compound; symmetry; case; method; remark; result; measured
Ga2Ag2S3Te; C2; biaxially strained by +0.75% in the (010) plane; hybrid DFT (HSE06); -; "longest distance from Ag to its first shell of neighbours 2.782 Å; strain normal to the (010) plane -0.897 %"; -
GaHg2CuS4; I-4; -; DFT (LDA); -; volume 21 Å³/atom; -
Zr3HfSc; Cm; (001) plane strained biaxially by +2.4%, remaining dimensions unchanged; r²SCAN+rVV10+SOC; -; density of states within about 0.2 eV of the Fermi level 1.475 states/eV per atom; -
chalcopyrite magnesium silicon phosphide; I-42d; P = 0.5 GPa; PET-OMAD-S (machine-learned potential); -; volume 21 Å³/atom; MgSiP2 (I-42d) at ambient pressure: volume = 20.65 Å³/atom (diffraction)
ZnNiLu2; Amm2; -; MS-B86bl; -; formation energy -0.4 eV/atom; -
Ba2HfPtO6; Fm-3m; -; r²SCAN+D3(BJ)-ATM; -; static dielectric constant 18; -
AlCuPtRu; Pmmm; -; RPA@r²SCAN; -; formation energy -0.4 eV/atom; -
ordered Rb0.75K0.25H; Cmmm; -; AM05; -; volume 26 Å³/atom; -
Al4CO4 (aluminum tetraoxycarbide); Cmc2_1; -; DFT-PBEsol; -; static dielectric constant 6; -
BeCu2Br4; I-42m; -; DFT-PBEsol; -; bulk modulus 30 GPa; -
HfZnAl2; P4/mmm; -; revTPSS; -; formation energy -0.4 eV/atom; -
AlMoNb4; P4/mmm; -; PET-MAD-S 1.6 (machine-learned potential); -; formation energy -0.1 eV/atom; -
Ga2Au2ScY; P-3m1; -; DFT (r2SCAN); -; formation energy -0.9 eV/atom; -
Na3AlAsP; C2/m; -; DFT (LDA); -; energy of mixing from Na3AlAs2 and Na3AlP2 in the Ibam structure 1.319 meV/atom; -
SnIn2CaO6; R3; -; DFT-PBEsol; -; "elastic constant C13 97.61 GPa; elastic constant C33 200.4 GPa; elastic constant C44 60.05 GPa; Poisson's ratio (Hill average) 0.322; longitudinal speed of sound in a polycrystal 6.097 km/s; transverse speed of sound in a polycrystal 3.127 km/s"; -
AgGaSe2O8; C2/m; -; DFT (r2SCAN); without LO-TO splitting; highest zone-center phonon frequency 960 cm-1; -